When the (11-20) face of hexagonal ZnPtSr (P-6m2, hexagonal) (8.6 Å film) is calculated with HSE12s+SOC (remark: doubtful), the density of states within about 0.2 eV of the Fermi level is 0.426 states/eV per atom.
When neutral interstitial H in rhombohedral Hf4C3S (R-3m, rhombohedral) (32-atom cell) is calculated with r2SCAN+D3(BJ), the density of states within about 0.4 eV of the Fermi level is 0.235 states/eV per atom.
When orthorhombic Al3PtRhRu (Amm2, orthorhombic) is calculated with PET-OMAD-S (machine-learned potential), the lowest optical phonon at the zone centre (negative if imaginary) is 112.2 cm⁻¹.
We ran r2SCAN on tetragonal CuRh2Zr (P4/mmm, tetragonal) and found that its density of states within about 0.4 eV of the Fermi level is 0.786 states/eV per atom.
When the (100) surface of MgAl2GeO6 (C2/c) (7.9 Å film) is calculated with PBEsol, the calculated smallest direct gap is 3.141 eV.
Experiment gives CoFe0.5Al0.5 (Pm-3m) an ordered moment of 2.68 μB (film, 10 nm, for Fe, 300 K, XMCD sum rules). When cubic AlFeCo2 (Fm-3m, cubic) is calculated with vdW-DF2, the density of states within about 0.4 eV of the Fermi level is 0.573 states/eV per atom, the spin polarisation near the Fermi level is -27.90 % and the largest spin moment on one atom is 2.639 μB.
We ran r2SCAN on a neutral F-site vacancy in rhombohedral CrCaF6 (R-3, rhombohedral) (32-atom cell) and found that its mean outward shift of the defect site's first shell of neighbours is 0.029 Å and its largest shift of a host atom is 0.481 Å.
We ran PBEsol+D3(BJ) on triclinic CdZnCu4Ge2S4Te4 (P1, triclinic) and found that its volume is 22 Å³ per atom.